DFT results

ZrAg4, (001) film, about 14 Å thick ({110} on the underlying cubic axes), with Cu for the outermost Ag | DFT (r2SCAN) | density of states within about 0.2 eV of the Fermi level 0.456 states/eV per atom
orthorhombic TlF (Pbcm, no. 57) | DFT (LDA) (remark: doubtful) | volume 19.5 Å³/atom; vs experimental value: volume 21.68 Å³/atom (diffraction)
orthorhombic SrAu$_2$SnSe$_4$ (I222, no. 23), (010) face, film thickness 15.8 Å | hybrid DFT (HSE06) | calculated smallest direct gap 1.837 eV
trigonal HfTi$_2$Te$_6$ (P$\bar{3}$1m, no. 162), 2D form, 1-layer slab | r2SCAN+D3(BJ) | mean distance to the nearest neighbour 2.794 Å | height between the outermost atoms 3.435 Å | lattice constant a 6.668 Å
monoclinic CdZn$_3$S$_2$Se$_2$ (Pm, no. 6), neutral Se monovacancy (next to 4 Zn), 32 atoms per supercell | DFT-PBEsol | calculated widest gap near the Fermi level 1.835 eV | calculated gap between filled and empty levels 1.835 eV
tetragonal Mn$_3$Au$_4$ (I4/mmm, no. 139), (110) face, film thickness 9.3 Å | DFT-PBEsol (remark: not the ground state) | net moment 1.72 μB/atom
hexagonal ScCu$_2$Al$_3$ (P6/mmm, no. 191), neutral Cu monovacancy, 36-atom cell, μ$_i$ = μ$_i$(pure element) | DFT (LDA) (remark: doubtful: it includes the strain energy of another functional's geometry) | defect formation energy 0.91 eV
HfSn$_2$S$_3$Se$_3$, neutral Sn-on-Se antisite (next to 2 Hf and 1 Sn) in a sheet, 27 atoms per supercell | rVV10 (remark: doubtful) | ionization energy 5.48 eV
orthorhombic ZrV$_3$Co$_2$ (Fmm2, no. 42) | DFT (r2SCAN) | density 7.255 g/cm³ | mean distance to the nearest neighbour 2.442 Å | lattice constant a 4.967 Å | lattice constant b 8.354 Å | lattice constant c 7.985 Å | mean distance from V to its 15 nearest neighbours 2.873 Å
hexagonal Ru$_3$Ir (P$\bar{6}$m2, no. 187), (11$\bar{2}$0) face, film thickness 8.1 Å | DFT-PBEsol | surface energy 3.88 J/m2
rhombohedral Y$_4$Ir$_2$Pd (R$\bar{3}$m, no. 166), (0001) face, film thickness 15.6 Å | hybrid DFT (HSE06) | work function 2.55 eV
orthorhombic SrPd$_2$Al (Pmmn, no. 59), (100) face, film thickness 8.6 Å | v2-sregTM | density of states within about 0.2 eV of the Fermi level 0.428 states/eV per atom
tetragonal V$_3$Ga$_2$ (P4/mbm, no. 127), (100) face, film thickness 6.5 Å | DFT-PBEsol | work function 4.43 eV
triclinic CoPd$_2$Ge$_5$Sb$_3$ (P1, no. 1) | BEEF-vdW | calculated band gap 0.00 eV
orthorhombic Mg$_3$MoN$_3$ (Cmcm, no. 63) | hybrid DFT (HSE06) (remark: doubtful: it includes the strain energy of another functional's geometry) | energy of formation -0.58 eV/atom
trigonal Mg$_4$Sn$_3$Ge$_3$O$_{16}$ (P3m1, no. 156), neutral O monovacancy (next to 2 Ge and 1 Mg), 26 atoms per supercell | r2SCAN+D3(BJ)-ATM | calculated widest gap near the Fermi level 2.090 eV | calculated gap between filled and empty levels 2.090 eV
monoclinic InGa$_2$P$_2$Sb (Cm, no. 8) | DFT (r2SCAN) | volume 24.6 Å³/atom
LaCrO3 (R-3c) | PBEsol+DMFT (remark: not the ground state) | largest lasting moment of a d shell in the paramagnet 2.884 μB | largest instantaneous moment of a d shell 3.029 μB
hexagonal Hf$_6$Si$_2$P (P$\bar{6}$2m, no. 189), (10$\bar{1}$0) face, film thickness 12.4 Å | DFT (r2SCAN) | surface energy 2.31 J/m2
orthorhombic Mo$_2$WPt$_6$CuNi$_2$ (Cmmm, no. 65) | MACE-MPA-0 (machine-learned potential) | shear modulus (Hill average) 92.78 GPa | Young's modulus (Hill average) 244.8 GPa | highest zone-centre vibration of the computed cell 199.8 cm⁻¹ | energy of mixing from Mo2WPt6Cu3 and Mo2WPt6Ni3 in the Cmmm structure 3.129 meV/atom | Poisson's ratio (Hill average) 0.319 | longitudinal speed of sound in a polycrystal 4.616 km/s
Zr2VFe3 (R-3m), Mn substituting for Fe, 1 in 12 | DFT-PBEsol | lattice constant a 5.045 Å | lattice constant c 11.49 Å | mean distance from the doped site to its 12 nearest neighbours 2.681 Å | change in volume per atom 0.511 %
Yb5Cu2Cd (Fmmm), Hf substituting for Yb (3-fold site), 1 in 20 | DFT-PBEsol | lattice constant a 10.69 Å | lattice constant b 10.72 Å | lattice constant c 13.61 Å | mean distance from the doped site to its 3 nearest neighbours 2.729 Å | change in volume per atom -1.873 %
orthorhombic Cd$_3$HgSe$_2$Te$_2$ (Amm2, no. 38), substitutional Sb on the Te site, 1/8 substitution | DFT (r2SCAN) | lattice constant a 4.447 Å | lattice constant b 8.964 Å | lattice constant c 12.85 Å | mean distance from the doped site to its 4 nearest neighbours 2.763 Å | change in volume per atom -0.196 %
tetragonal InAl$_6$P$_7$ (I$\bar{4}$m2, no. 119), neutral P monovacancy (site 3 of 4), 28-atom cell, μ$_i$ = μ$_i$(pure element) | hybrid DFT (HSE06) (remark: doubtful: it includes the strain energy of another functional's geometry) | defect formation energy 4.52 eV